diaspore-type ScO(OH): theory against experiment

Bulk modulus
- calculated, SevenNet-0 (machine-learned potential): 95.13 GPa
- calculated, r2SCAN+rVV10: 113 GPa
- calculated, DFT-PBE: 98.39 GPa
- calculated, DFT (r2SCAN): 107 GPa
- expt.: 101 GPa (powder, in situ X-ray diffraction to 4.12 GPa)